Computed values

Within r²SCAN, Cu2Ga2Se3Te in C2 (+2.4% shear strain between [100] and [010]) is found to have a lowest q = 0 optical phonon frequency ν_opt (minus sign if imaginary) of 62.88 cm⁻¹.
Within GGA-PBEsol, CuLuGe in P6_3mc is found to have a lowest q = 0 optical phonon frequency ν_opt (minus sign if imaginary) of 101.8 cm⁻¹, a phonon contribution to the basal-plane electrical resistivity at room temperature of 16.77 uOhm cm, a phonon-limited resistivity along the c axis at room temperature of 53.14 uOhm cm, an electron-phonon coupling constant λ of 0.099 and a mean free path l_e of conduction electrons at room temperature of 23.35 nm.
Within HSE, CdMgTeS in Pm is found to have a lowest q = 0 optical phonon frequency ν_opt (minus sign if imaginary) of 28.87 cm⁻¹.
Within PET-OMat-S (machine-learned potential), BiZn4CsAs2 in P4/mmm (-1% uniaxial strain along [001]) is found to have a lowest q = 0 optical phonon frequency ν_opt (minus sign if imaginary) of -29.38 cm⁻¹.
Within GGA-PBEsol, InBaGeH in P3m1 is found to have a lowest q = 0 optical phonon frequency ν_opt (minus sign if imaginary) of 92.67 cm⁻¹.
Cu2GeSTe2 in Imm2 was studied in HSE, where its lowest q = 0 optical phonon frequency ν_opt (minus sign if imaginary) equals 44.01 cm⁻¹.
Within BEEF-vdW, CuIr in R-3m is found to have a lowest q = 0 optical phonon frequency ν_opt (minus sign if imaginary) of 117.0 cm⁻¹.
Within HSE06+D3(BJ), VNIBr3 in P-1 is found to have a lowest q = 0 optical phonon frequency ν_opt (minus sign if imaginary) of 38.74 cm⁻¹.
Within r2SCAN+D3(BJ), PtSSe in C2/m (+1.2% biaxial strain in the (100) plane) is found to have a lowest q = 0 optical phonon frequency ν_opt (minus sign if imaginary) of 99.96 cm⁻¹.
Within GGA-PBEsol, TaZnPtNi in I-4m2 is found to have a lowest q = 0 optical phonon frequency ν_opt (minus sign if imaginary) of 127.8 cm⁻¹, a phonon contribution to the basal-plane electrical resistivity at room temperature of 30.54 uOhm cm, a phonon-limited resistivity along the c axis at room temperature of 152.0 uOhm cm, an electron-phonon coupling constant λ of 0.479 and a mean free path l_e of conduction electrons at room temperature of 4.141 nm.
In the lab, ZrO2 (cubic, Fm-3m) at ambient pressure shows a thermal conductivity of 2 W/(m K) (ceramic). Within r²SCAN, rutile-type ZrO2 in P4_2/mnm (at 8 GPa) is found to have a lowest q = 0 optical phonon frequency ν_opt (minus sign if imaginary) of 69.49 cm⁻¹ and an in-plane (⊥ c) lattice thermal conductivity at room temperature of 17.48 W m⁻¹ K⁻¹.
Within r²SCAN, Sc2ZnGeN4 in I-4 is found to have a lowest q = 0 optical phonon frequency ν_opt (minus sign if imaginary) of 176.9 cm⁻¹.
Within r2SCAN+D3(BJ), Zr2TiSe4Te2 in C2/m is found to have a lowest q = 0 optical phonon frequency ν_opt (minus sign if imaginary) of 55.18 cm⁻¹.
Within rVV10, CdI2-type HfSe2 (at 1 GPa) is found to have a lowest q = 0 optical phonon frequency ν_opt (minus sign if imaginary) of 88.79 cm⁻¹.
Within PET-OMat-S (machine-learned potential), Al2AgZr2 in P4/mbm is found to have a lowest q = 0 optical phonon frequency ν_opt (minus sign if imaginary) of 73.18 cm⁻¹.
Sn4CuPd2 in R-3m (at 2 GPa) was studied in r²SCAN, where its lowest q = 0 optical phonon frequency ν_opt (minus sign if imaginary) equals 53.62 cm⁻¹.
Within r²SCAN, α-cristobalite SiO2 (+1% biaxial strain in the (100) plane) is found to have a lowest q = 0 optical phonon frequency ν_opt (minus sign if imaginary) of 48.36 cm⁻¹.
Within GGA-PBEsol, TaCsN2 in Fd-3m (on the lattice of CsVN2) is found to have a lowest q = 0 optical phonon frequency ν_opt (minus sign if imaginary) of -347.5 cm⁻¹.
When unstrained BN (cubic, F-43m) is measured, the electronic permittivity is 4.5 (300 K). When unstrained BN (hexagonal layered (hBN), P63/mmc) is measured, the size of the birefringence is 0.9 (single crystal, at 250 nm, optically negative, imaging spectroscopic ellipsometry). When unstrained BN (zincblende, F-43m) is measured, the refractive index is 2.117 (visible range). Within r2SCAN+D3(BJ), zinc blende BN (+2% uniaxial strain along [001]) is found to have a lowest q = 0 optical phonon frequency ν_opt (minus sign if imaginary) of 1024 cm⁻¹, a relative permittivity ε_r (electronic contribution, averaged over directions) of 4.463, an orientationally averaged refractive index in the long-wavelength limit of 2.113 and a double refraction (n_e − n_o) of 0.025.
Ir5TiP in P4/mmm was studied in HISS, where its lowest q = 0 optical phonon frequency ν_opt (minus sign if imaginary) equals 112.6 cm⁻¹.
Cu3AsS4 in P-43m (+2% uniaxial strain along [110]) was studied in GGA-PBEsol, where its lowest q = 0 optical phonon frequency ν_opt (minus sign if imaginary) equals 79.46 cm⁻¹.
Within r²SCAN, CdMg4S4Se in R3m is found to have a lowest q = 0 optical phonon frequency ν_opt (minus sign if imaginary) of 35.32 cm⁻¹.
CuLi5O4 in C2/m (-0.5% biaxial strain in the (100) plane) was studied in HSE, where its lowest q = 0 optical phonon frequency ν_opt (minus sign if imaginary) equals 263.0 cm⁻¹.
Within r2SCAN+D3(BJ), Na2UO4 in I4/mmm is found to have a lowest q = 0 optical phonon frequency ν_opt (minus sign if imaginary) of -43.98 cm⁻¹, a relative permittivity ε_r (electronic contribution, averaged over directions) of 3.575, an orientationally averaged refractive index in the long-wavelength limit of 1.891 and a double refraction (n_e − n_o) of -0.260.
Co7Ti in Fm-3m was studied in MACE-MPA-0 (machine-learned potential), where its lowest q = 0 optical phonon frequency ν_opt (minus sign if imaginary) equals 82.74 cm⁻¹.
Zr3N in P6_322 was studied in GGA-PBEsol, where its lowest q = 0 optical phonon frequency ν_opt (minus sign if imaginary) equals 94.96 cm⁻¹.
W3Ir in Pm-3n (on the lattice of Cr3Ir) was studied in r²SCAN (remark: doubtful), where its lowest q = 0 optical phonon frequency ν_opt (minus sign if imaginary) equals 137.8 cm⁻¹.
Within rev-vdW-DF2, Pt2Ta in I4/mmm is found to have a lowest q = 0 optical phonon frequency ν_opt (minus sign if imaginary) of 110.3 cm⁻¹.
Ti3TaIn2 in P-3m1 was studied in GGA-PBEsol, where its lowest q = 0 optical phonon frequency ν_opt (minus sign if imaginary) equals 95.88 cm⁻¹, its phonon contribution to the basal-plane electrical resistivity at room temperature equals 42.64 uOhm cm, its phonon-limited resistivity along the c axis at room temperature equals 50.81 uOhm cm, its electron-phonon coupling constant λ equals 0.271 and its mean free path l_e of conduction electrons at room temperature equals 4.150 nm.
Within GGA-PBEsol, Al3YO6 in R3 (+0.75% uniaxial strain along [0001]) is found to have a lowest q = 0 optical phonon frequency ν_opt (minus sign if imaginary) of 163.2 cm⁻¹, a relative permittivity ε_r (electronic contribution, averaged over directions) of 3.760, an orientationally averaged refractive index in the long-wavelength limit of 1.939 and a double refraction (n_e − n_o) of -0.037.
Measurements on unstrained MgSe (halite type, Fm-3m) find a refractive index of 2.48 (at 589 nm). Measurements on unstrained MgSe (rock salt, Fm-3m) find an electronic permittivity of 5.9. Within GGA-PBEsol, zinc-blende MgSe in F-43m (+1.5% biaxial strain in the (001) plane) is found to have a lowest q = 0 optical phonon frequency ν_opt (minus sign if imaginary) of 261.6 cm⁻¹, a relative permittivity ε_r (electronic contribution, averaged over directions) of 4.769, an orientationally averaged refractive index in the long-wavelength limit of 2.184 and a double refraction (n_e − n_o) of -0.006.
Within HISS, Zn2Cu2MgSr in P-3m1 is found to have a lowest q = 0 optical phonon frequency ν_opt (minus sign if imaginary) of 82.06 cm⁻¹.